* CaNiGeH (space group P4/nmm): HSE06 hybrid DFT DOS near EF (about ±0.2 eV) 0.253 states/eV per atom
* Co-Pd compound CoPd₅ (space group P6̄2m): SCAN+rVV10 DOS near EF (about ±0.2 eV) 1.026 states/eV per atom, spin polarisation in the vicinity of the Fermi level -70.58 %, largest atomic spin magnetic moment 2.383 Bohr magnetons
* rubidium copper sulfide (RbCu₄S₃) (space group P4/mmm): HISS (remark: doubtful: the average over energy may be far from the value at the Fermi level itself, and can even change the other way) DOS near EF (about ±0.2 eV) 0.356 states/eV per atom
* Ta-V compound Ta₂V₃ (space group Fmmm), 12 GPa: GAM DOS near EF (about ±0.2 eV) 1.425 states/eV per atom
* yttrium platinum germanide (YPtGe) (space group P6₃mc): r2SCAN meta-GGA (remark: doubtful) DOS near EF (about ±0.2 eV) 0.569 states/eV per atom
* hafnium copper gallium carbide (Hf₄CuGaC₂) (space group P6̄m2): HSE12 DOS near EF (about ±0.2 eV) 0.362 states/eV per atom
* Mg-Au-In compound Mg₃Au₂In (space group P4/mmm): r2SCAN meta-GGA DOS near EF (about ±0.2 eV) 0.252 states/eV per atom
* Zn₃SiAl (space group P6₃mc): DFT-LDA (remark: doubtful: the k-mesh, or the interpolation on it, may be too coarse) DOS near EF (about ±0.2 eV) 0.257 states/eV per atom
* Fe-Co-Sn compound Fe₂Co₃Sn (space group P3̄m1): PBEsol+SOC DOS near EF (about ±0.2 eV) 1.106 states/eV per atom, largest atomic spin magnetic moment 2.864 Bohr magnetons, maximum on-site orbital magnetic moment (absolute value) 0.071 Bohr magnetons
* B20 MnSi (space group P2₁3): optB86b-vdW DOS near EF (about ±0.2 eV) 0.686 states/eV per atom, spin polarisation in the vicinity of the Fermi level -46.77 %, largest atomic spin magnetic moment 1.030 Bohr magnetons; vs experimental value: ordered moment = 0.4 μB (cubic B20, for Mn, helimagnetic ordered state)
* ordered Ta₁.₅Nb₂.₅Au (space group Amm2), 8 GPa: GGA-PBEsol DOS near EF (about ±0.2 eV) 0.865 states/eV per atom
* Zr-Pt-Pd-Zn compound Zr₃Pt₂PdZn₃ (space group P6̄2m): WC DOS near EF (about ±0.2 eV) 0.651 states/eV per atom
* barium magnesium oxide (Ba₃MgO) (space group Pm3̄m), ε_biax = +2% in the (001) plane: r2SCAN meta-GGA DOS near EF (about ±0.2 eV) 0.884 states/eV per atom, energy difference ΔE with respect to the unstrained lattice 1.820 meV per atom, ⟨σ∥⟩ (tension positive) 0.461 GPa
* C15b MgLaNi₄: DFT-LDA DOS near EF (about ±0.2 eV) 0.947 states/eV per atom
* LiS8 (space group P-1), at 6 GPa: SCAN+rVV10 DOS near EF (about ±0.2 eV) 0.218 states/eV per atom
* La-Li-Au-Ag compound LaLiAuAg (space group R3m), constrained to the LaPdAuAg lattice: r2SCAN+SOC DOS near EF (about ±0.2 eV) 0.828 states/eV per atom, mean Fermi velocity ⟨vF⟩ 2.617 10⁵ m/s
* D019 Fe₃Ga: optB86b-vdW DOS near EF (about ±0.2 eV) 0.798 states/eV per atom, spin polarisation in the vicinity of the Fermi level 14.70 %, largest atomic spin magnetic moment 2.119 Bohr magnetons; vs experimental value: Fe3Ga (Fm-3m): ordered moment = 2.5 μB (for Fe)
* Pd-Ni-Cu compound PdNiCu₄ (space group P4/mmm): HSEsol+SOC DOS near EF (about ±0.2 eV) 0.291 states/eV per atom
* Ag-Cu compound AgCu₅ (space group Pmmm): BEEF-vdW DOS near EF (about ±0.2 eV) 0.293 states/eV per atom
* zirconium tantalum carbide (ZrTa₂C) (space group Cmmm): GGA-PBEsol DOS near EF (about ±0.2 eV) 0.491 states/eV per atom, mean Fermi velocity ⟨vF⟩ 3.689 10⁵ m/s
* TaMn2 (space group I4/mmm): WC DOS near EF (about ±0.2 eV) 1.534 states/eV per atom, mean Fermi velocity ⟨vF⟩ 2.372 10⁵ m/s
* ordered Ba₀.₅Ca₀.₅MgIn (space group P3̄m1): GGA-PBEsol DOS near EF (about ±0.2 eV) 0.617 states/eV per atom, Voigt–Reuss–Hill shear modulus 22.31 GPa, E_Hill 54.32 GPa, stiffness matrix element C11 78.01 GPa, stiffness matrix element C12 20.70 GPa, stiffness matrix element C13 13.69 GPa
* MoSi2-type Au₂Al, ε_biax = -0.5% in the (001) plane: GGA-PBEsol DOS near EF (about ±0.2 eV) 0.234 states/eV per atom, mean Fermi velocity ⟨vF⟩ 11.59 10⁵ m/s, energy difference ΔE with respect to the unstrained lattice 0.385 meV per atom, ⟨σ∥⟩ (tension positive) -0.786 GPa
* Mg-Pd-Al compound Mg₅PdAl (space group P4/mmm): r2SCAN-L DOS near EF (about ±0.2 eV) 0.331 states/eV per atom
* Sr-Au-Sn compound SrAuSn (space group P4/nmm): HISS DOS near EF (about ±0.2 eV) 0.483 states/eV per atom
* calcium lithium arsenide (CaLi₂As₂) (space group P3̄m1): MS2 DOS near EF (about ±0.2 eV) 0.556 states/eV per atom
* Ni-Cu-Ga compound NiCuGa (space group Amm2): HSE06 hybrid DFT (remark: doubtful: the k-mesh, or the interpolation on it, may be too coarse) DOS near EF (about ±0.2 eV) 0.304 states/eV per atom
* Ti-Au-Cu compound TiAu₂Cu (space group P4mm): MS-PBEl DOS near EF (about ±0.2 eV) 0.601 states/eV per atom, mean Fermi velocity ⟨vF⟩ 3.403 10⁵ m/s, spin polarisation in the vicinity of the Fermi level 29.56 %, largest atomic spin magnetic moment 0.681 Bohr magnetons
* Al₄NAs₃ (space group Amm2): HSE06 hybrid DFT DOS near EF (about ±0.2 eV) 0.043 states/eV per atom
* Sc2HfPd (space group P4/mmm), on the lattice of Sc2HfCu: MS2 DOS near EF (about ±0.2 eV) 1.152 states/eV per atom, mean Fermi velocity ⟨vF⟩ 2.676 10⁵ m/s
* ruthenium boride (RuB) (space group P6̄m2), ε_biax = +1.2% in the (112̄0) plane: GGA-PBEsol DOS near EF (about ±0.2 eV) 0.270 states/eV per atom, mean Fermi velocity ⟨vF⟩ 6.663 10⁵ m/s, energy difference ΔE with respect to the unstrained lattice 6.307 meV per atom, ⟨σ∥⟩ (tension positive) 8.336 GPa
* Ni-Ag compound Ni₃Ag (space group Pm3̄m): GGA-PBEsol DOS near EF (about ±0.2 eV) 1.433 states/eV per atom, mean Fermi velocity ⟨vF⟩ 2.375 10⁵ m/s, spin polarisation in the vicinity of the Fermi level -68.94 %, Voigt–Reuss–Hill shear modulus 79.39 GPa, E_Hill 209.0 GPa, stiffness matrix element C11 252.2 GPa